DFT results

With GW (G0W0 from PBE), we obtain for TiRh [P4/mmm] an electronic density of states near the Fermi level (within about 0.2 eV) of 1.059 states/eV per atom and an average Fermi velocity of 3.740 10⁵ m/s.
Calculations on Zr2PtNiSi4 [Cmc21, No. 36] (under biaxial strain of +2.25% in the (001) plane) with DFT (PBEsol) yield an electronic density of states near the Fermi level (within about 0.4 eV) of 0.505 states/eV per atom, a strain-induced change in total energy of 11.19 meV per atom and a mean biaxial stress (tension positive) of 4.931 GPa.
With DFT (PBEsol), we obtain for LaFeSe3 [Pnma, No. 62] (in the ferromagnetic phase) a theoretical band-gap energy of 0.0 eV.
Calculations on Sr3Bi2O8 [R-3m] with HSE06 hybrid DFT yield an atomic volume of 17 Å^3/atom.
With HSE06 hybrid DFT, we obtain for Pb2HfSnO6 [Fm-3m, No. 225] a theoretical band-gap energy of 3.7 eV.
With rev-vdW-DF2, we obtain for CuC2N3 [Cmcm] (+2% uniaxial strain along [001], other dimensions held) a theoretical smallest direct gap of 2.230 eV.
With PET-OMat-S (machine-learned potential), we obtain for Ti5Cu3Ru2 [P3m1, No. 156] an E_form of 0.1 eV atom⁻¹.
With mTASK, we obtain for Mg3Hg2Se5 [I-4m2, No. 119] an average electron effective mass of 0.27 m_0.
With HSEsol, we obtain for KGaBr6 [P1, No. 1] (same cell size and shape as RbGaBr6) (remark: doubtful) an average electron effective mass of 1.85 m_0.
Calculations on Co3Pt2 [P-3m1, No. 164] ((0001) in-plane biaxial strain of +1.5%, no out-of-plane cell relaxation) with PBEsol+DMFT yield a max. long-lived d moment (PM state) of 1.245 μB, a max. instantaneous d moment of 1.785 μB and a quasiparticle mass enhancement of 2.542.
With DFT-LDA, we obtain for CH3F [P21/c] (at 4 GPa) (remark: doubtful: the cells may differ in a second way, such as a distortion that only some of them made, so their differences needn't come from the stated change) an average electron effective mass of 0.95 m_0.
With r2SCAN meta-GGA, we obtain for Ta3Co2Ga3 [P-62m, No. 189] an electronic density of states near the Fermi level (within about 0.2 eV) of 0.823 states/eV per atom.
Calculations on TaCu5 [P4/mmm, No. 123] with MACE-MPA-0 (machine-learned potential) yield a C44 of 85.90 GPa, a Poisson's ratio from the Hill-averaged bulk and shear moduli of 0.340, a longitudinal sound velocity vl (polycrystalline) of 4.219 km s⁻¹, an isotropic aggregate VS of 2.076 km s⁻¹ and a Debye temperature from elastic constants of 295.0 K.
With r2SCAN+SOC, we obtain for TaNbPd6 [P-6m2, No. 187] (under biaxial strain of +1% in the (11-20) plane) an electronic density of states near the Fermi level (within about 0.2 eV) of 0.486 states/eV per atom.
With SCAN0, we obtain for Sr3RhC3P2N [Pm, No. 6] a theoretical band-gap energy of 1.2 eV.
With DFT (PBEsol), we obtain for MgV2S4 [Imm2, No. 44] (under 4 GPa pressure) a Hill shear modulus of 40.57 GPa, a Young's modulus E in the Hill approximation of 108.2 GPa, a Poisson's ratio from the Hill-averaged bulk and shear moduli of 0.334, a longitudinal sound velocity vl (polycrystalline) of 6.499 km s⁻¹ and an isotropic aggregate VS of 3.246 km s⁻¹.
Calculations on AgCd2GaSe4 [Cm, No. 8] (under biaxial strain of +1% in the (010) plane) with HSE06 hybrid DFT yield a theoretical smallest direct gap of 0.624 eV. Measurements on unstrained AgCd2GaSe4 (Pmn21) find a band gap of 1.7 eV (293 K, optical absorption edge).
With r2SCAN meta-GGA, we obtain for Sr2NiSeO6 [I4/m, No. 87] (remark: not the ground state) an E_form of -1.9 eV atom⁻¹.
With PET-OMat-S (machine-learned potential), we obtain for Lu3Co2Zn [P4/mmm, No. 123] (same cell size and shape as Y3Co2Zn) a bulk modulus B0 of 56 GPa.
With PET-OMAD-S (machine-learned potential), we obtain for BaBiAlS4 [C2/m, No. 12] an E_form of -1.1 eV atom⁻¹.
Calculations on K2LaReN4 [I-4, No. 82] with DFT (PBEsol) yield a hole effective mass (harmonic mean over directions) of 2.528 m_0.
With SevenNet-l3i5 (machine-learned potential), we obtain for Hg4SeSTe2 [I-4, No. 82] a Hill shear modulus of 11.06 GPa, a Young's modulus E in the Hill approximation of 30.31 GPa, a C11 of 47.20 GPa, a C12 of 35.09 GPa, a C13 of 34.62 GPa and a C33 of 47.15 GPa.
Calculations on SnV2S5Te [P3m1, No. 156] (under biaxial strain of +1% in the (0001) plane) with r2SCAN meta-GGA yield a total magnetic moment per atom of 0.2 μ_B/atom.
With HSE12s, we obtain for ScAu6Zn [C2/m] (C2/m order) an electronic density of states near the Fermi level (within about 0.4 eV) of 0.333 states/eV per atom.